Computed values

Formula	Space group	Case	Method	Remark	Result	expt.
cotunnite HfO2	Pnma	+3% biaxial strain in the (001) plane	SevenNet-0 (machine-learned potential)	-	energy relative to the unstrained cell 19.11 meV/atom; mean in-plane stress, positive in tension 9.585 GPa	-
tetragonal WMoGeSi₃	#99	biaxially strained by +2.25% in the (001) plane, cell otherwise fixed	LAK	-	density of states within about 0.2 eV of the Fermi level 0.073 states/eV per atom	-
tetragonal MgLi₂SiS₄	#121	in the MgLi₂SiSe₄ lattice	DFT-HSE06	-	calculated band gap 3.71 eV	-
rhombohedral BaAl₂TiO₆	#146	R3 chemical order, 33% hetero-pairs	DFT-PBEsol	-	formation energy -3.03 eV per atom	-
cubic potassium manganese chloride	#221	-	HISS	-	calculated band gap 6.32 eV	-
Ba2MnP2O8	C2/m	+1.6% biaxial strain in the (001) plane	HISS	doubtful	hole mass (harmonic mean over directions) 1.706 m_e	-
β-tellurium dioxide	-	under an applied pressure of 8 GPa	HSE06+D3	-	calculated smallest direct gap 3.345 eV	TeO2 (Pbca) at ambient pressure: optical gap = 3.7 eV (optical absorption)
triclinic AgAu₅In₄Sb₄	#2	under an applied pressure of 6 GPa	DFT-PBEsol	-	density of states within about 0.4 eV of the Fermi level 0.333 states/eV per atom	-
wolframite-type magnesium tungstate	#13	-	DFT-PBEsol	doubtful: two programs disagree under PBEsol	hole mass (harmonic mean over directions) 3.856 m_e	-
orthorhombic Fe₃Pt₄Al	#47	-	DFT-HSE06	-	net magnetic moment 1.34 μB per atom	-
monoclinic Cd₃Hg₄SSe₆	#8	-	Stillinger-Weber (force field)	-	bulk modulus 54 GPa	-
orthorhombic ScFeCo	#74	-	DFT-PBEsol	-	density of states within about 0.2 eV of the Fermi level 1.060 states/eV per atom; spin polarisation near the Fermi level -10.55 %; largest spin moment on one atom 1.778 μB	-
trigonal Ga₆Al₂Se₅S₃	#156	-	evGW0@r2SCAN	-	calculated smallest direct gap 2.876 eV	-
Sm3InO	Pm-3m	-	MACE-MPA-0 (machine-learned potential)	-	formation energy -1.49 eV per atom	-
hexagonal Mg₄NiPdGe₂	#187	in the Mg₄PtPdGe₂ lattice	DFT-PBEsol	-	density of states within about 0.2 eV of the Fermi level 0.278 states/eV per atom	-
cubic ReSTe	#216	-	DFT-r2SCAN	-	lattice constant a 10.14 Å; density 8.825 g/cm³; mean distance to the nearest neighbour 2.494 Å	a = 10.044 Å (296 K, diffraction)